DFT results

tiemannite (HgSe), (1 1 0) surface plane, slab thickness = 6.6 Å by WC (remark: doubtful: it includes the strain energy of another functional's geometry) -> surface energy σ 0.28 J/m^2
KBa3Ru2O9 [P63/mmc], neutral Ru vacancy, 30-atom cell, from the pure elements by MACE-MPA-0+D3(BJ) (machine-learned potential) -> defect formation enthalpy ΔHf 7.74 eV
CdI2-type PtSe2, sheet, 1 monolayer by DFT (r2SCAN) -> calculated band gap 1.55 eV [experimental value: PtSe2 (layered 1T, P-3m1): band gap = 1.8 eV (monolayer, scanning tunneling spectroscopy)]
TaTiB4 [P6/mmm], neutral Ti vacancy, 24-atom cell, from the pure elements by DFT-PBE (remark: doubtful: it includes the strain energy of another functional's geometry) -> defect formation enthalpy ΔHf 3.44 eV
PdSeS [Pca21], (010) surface, 5.7 Å film by optB88-vdW -> calculated band gap 0.85 eV [experimental value: bulk PdSeS (PdS2 type): band gap = 0.65 eV]
In2SbBi [P2_1/m], (0 1 0) surface plane, slab thickness = 7.2 Å by DFT-PBE -> E_vac − EF 3.96 eV
HfZrO4 [Pmmn], point defect V(Hf)^0, 48-site supercell, all Δμ = 0 relative to the elemental phases by SevenNet-0 (machine-learned potential) -> defect formation enthalpy ΔHf 15.87 eV
MgCdZn2S4 [R3m], point defect Al(Zn) (site 2 of 2), 1 out of 8 by optB88-vdW (remark: doubtful) -> substitution energy 0.56 eV
TiAl [C2/m], (001) surface, 4.3 Å film by DFT-PBEsol -> E_vac − EF 3.98 eV
LuPd3 [Pm-3m] by DFT-PBEsol -> volume per atom 16.1 Å³/atom [experimental value: volume = 16.43 Å³/atom (diffraction)]
CdHgSSe [R3m], (11-20) surface plane, slab thickness = 8.5 Å by PET-OMat-S (machine-learned potential) -> surface energy σ 0.19 J/m^2
AlN [Fm-3m], (0 0 1) surface plane, slab thickness = 18.2 Å by MACE-MPA-0 (machine-learned potential) -> surface energy σ 1.27 J/m^2
WMo3N2 [Imm2], (1 0 0) surface plane, slab thickness = 8.4 Å by DFT-PBEsol -> surface energy σ 2.34 J/m^2
orthorhombic La2Ti2O7 [Cmc2_1] by DFT-PBE -> a 3.896 angstrom, length of lattice vector b 25.84 angstrom, lattice parameter c 5.686 angstrom
Si7Sb [R-3m], distant dopant pair by MACE-MPA-0 (machine-learned potential) -> defect–defect interaction energy (negative if attractive) 0.116 eV
Mo2SeTe3 [P3m1], point defect Bi(Te) (site 6 of 6), 1 out of 18 by rVV10 -> a 3.534 angstrom, lattice parameter c 27.93 angstrom, mean distance between the dopant and its 3 nearest neighbours 2.914 angstrom, relative change in volume per atom -0.079 %
AlGaN2 [P-4m2], (100) surface, 7.9 Å film by DFT (r2SCAN) -> E_vac − E_CBM 3.44 eV
NiPtTe4 [C2/m] by optB88-vdW -> mean density of states in a window of roughly ±0.4 eV centred on EF 0.451 states/eV per atom
defect chalcopyrite CdIn2Se4 by r2SCAN+D4 -> calculated max. energy gap near EF 1.447 eV, calculated HOMO-LUMO energy gap ΔEHL 1.447 eV [experimental value: band gap = 1.3 eV (β, indirect, absorption edge)]
HfTiSi2 [Pmc21], (010) surface, 15.3 Å film by DFT-PBEsol -> surface energy σ 2.64 J/m^2
Al2Ga2PAs2Sb [P2] by DFT-PBEsol -> volume per atom 23.5 Å³/atom
TaWS4, sheet by DFT-PBE -> a 3.273 angstrom, length of lattice vector b 5.679 angstrom, nearest-neighbor distance averaged over all atoms 2.436 angstrom, vertical height h between the lowest and highest atoms 3.136 angstrom, average distance from Ta to its 6 nearest neighbors 2.465 angstrom
Cs2ClBr [P4/mmm], with +1.2% equibiaxial strain applied parallel to (001) by DFT-PBEsol -> calculated max. energy gap near EF 4.617 eV, calculated HOMO-LUMO energy gap ΔEHL 4.617 eV
InGaAl2O6 [Cm], point defect V(O)^0 (next to 2 Al, 1 Ga and 1 In), calculated in a cell of 30 atoms by HSE06@PBE -> calculated max. energy gap near EF 3.375 eV, calculated HOMO-LUMO energy gap ΔEHL 3.375 eV